PdCo5 (R32, No. 155)
functional: EAM (force field)
lowest optical phonon at the zone centre (negative if imaginary): 111.4 cm⁻¹

ZrPtS4 (P2/m), +2.25% shear strain between [010] and [001]
functional: HSE06@PBE
theoretical band gap: 1.14 eV

TaNbSe5 (Pm)
functional: TPSS
remark: doubtful: it includes the strain energy of another functional's geometry
formation energy: -0.39 eV per atom

YScN2 (P4/mmm, No. 123)
functional: DFT-LDA
remark: without LO-TO splitting
highest zone-center phonon: 535 cm⁻¹

CrGeTe3, sheet
functional: HSEsol
electron affinity: 4.28 eV

h-BN (P63/mmc), -2.4% uniaxial strain along [11-20]
functional: rev-vdW-DF2
energy relative to the unstrained cell: 14.17 meV/atom
uniaxial stress, positive in tension: -21.26 GPa

TiSnS4 (P-3m1), -1.6% biaxial strain in the (0001) plane
functional: HSE
theoretical smallest direct gap: 1.287 eV

SrLi4Se2I2 (P4/mmm, No. 123)
functional: GGA-PBE
electron effective mass: 0.56 electron masses

NaCl-type tin(II) sulfide
functional: r²SCAN+rVV10
volume: 24.1 Å³ per atom
measured: volume = 24.39 Å³/atom (diffraction)

MoSiC2 (P3m1, No. 156), +3% uniaxial deformation along [0001]
functional: r²SCAN
mean transverse strain: -0.632 %

Ga4Sb3P (P-43m)
functional: GGA-PBE
remark: doubtful
density of states within about 0.2 eV of the Fermi level: 0.023 states/eV per atom

Cd5PbS2Se4 (Cm, No. 8)
functional: DFT-LDA
electron effective mass: 0.18 electron masses

Co2BeSi (Fm-3m, No. 225), in the MnCo2Si lattice
functional: GGA-PBEsol
density of states within about 0.2 eV of the Fermi level: 0.513 states/eV per atom
mean Fermi velocity: 2.803 10⁵ m/s
largest spin moment on one atom: 0.000 μB
Drude plasma energy (mean over directions): 4.144 eV
resistivity times mean free path, ρλ (mean over directions): 14.78 10⁻¹⁶ Ω m²

BiIn3O6 (R3), +1% biaxial strain in the (11-20) plane
functional: GGA-PBEsol
theoretical smallest direct gap: 2.307 eV

CuRh (Pmma, No. 51)
functional: GGA-PBE
density of states within about 0.2 eV of the Fermi level: 1.247 states/eV per atom
mean Fermi velocity: 2.636 10⁵ m/s
spin polarisation near the Fermi level: -13.98 %
shear modulus (Hill average): 58.53 GPa
Young's modulus (Hill average): 158.4 GPa
largest spin moment on one atom: 0.664 μB

CrGaS2Cl2 (Pmm2)
functional: HSEsol
magnetic moment: 0.50 μB per atom

NbTaPdSe6, nanosheet
functional: rVV10
work function: 5.16 eV

MnP (manganese phosphide) (Pnma, No. 62)
functional: PET-OMat-S (machine-learned potential)
remark: doubtful: it relaxed to a cell whose proportions differ from the given one's by over 8%
volume: 12.1 Å³ per atom
measured: volume = 12.34 Å³/atom (diffraction)

ZnCo6GeC2 (P4/mmm, No. 123), (001) biaxial strain, ε = +1.6%
functional: DFT-LDA
volume: 10.0 Å³ per atom

NiCuFe6 (P4/mmm, No. 123)
functional: GGA-PBEsol
magnetic moment: 2.00 μB per atom

NiAs-type chromium monotelluride (P6_3/mmc, No. 194)
functional: GGA-PBEsol
magnetic moment: 1.69 μB per atom
measured: saturation moment per atom = 1.2 μB (hexagonal pyrrhotite structure, 0 K)

cubic trivanadium silicide
functional: SevenNet-l3i5 (machine-learned potential)
bulk modulus: 178 GPa
measured: bulk modulus = 177 GPa

WNbS2Se2 (P3m1, No. 156)
functional: GFN1-xTB (tight binding)
volume: 17.4 Å³ per atom

Cs2Pb2Cl3I3 (P-4m2)
functional: GGA-PBE
remark: without LO-TO splitting
highest zone-center phonon: 188 cm⁻¹

Mo2WNb (Fm-3m, No. 225)
functional: SevenNet-0 (machine-learned potential)
bulk modulus: 257 GPa

cubic perovskite yttrium orthoaluminate, external pressure of 5 GPa
functional: HSE06@PBE
theoretical band gap: 4.70 eV

IrCuAl6 (P-6m2)
functional: revTPSS
density of states within about 0.2 eV of the Fermi level: 0.327 states/eV per atom

Hf2CdMgO6 (R3, No. 146), under +3.38% shear between [0001] and [11-20]
functional: PET-OMAD-S (machine-learned potential)
energy relative to the unstrained cell: 2.156 meV/atom
shear stress: 1.679 GPa

cubic germanium monotelluride (Fm-3m, No. 225)
functional: HSE
theoretical band gap: 0.35 eV
measured: GeTe (distorted rock salt, R3m): band gap = 0.6 eV

B20 osmium monosilicide, (111) biaxial strain, ε = +1%
functional: MACE-MPA-0 (machine-learned potential)
lowest optical phonon at the zone centre (negative if imaginary): 97.54 cm⁻¹

In4PAs3 (Amm2, No. 38)
functional: GFN1-xTB (tight binding)
volume: 27.7 Å³ per atom

MoSe2, sheet, +0.75% biaxial strain in its plane
functional: GGA-PBEsol
electron affinity: 3.89 eV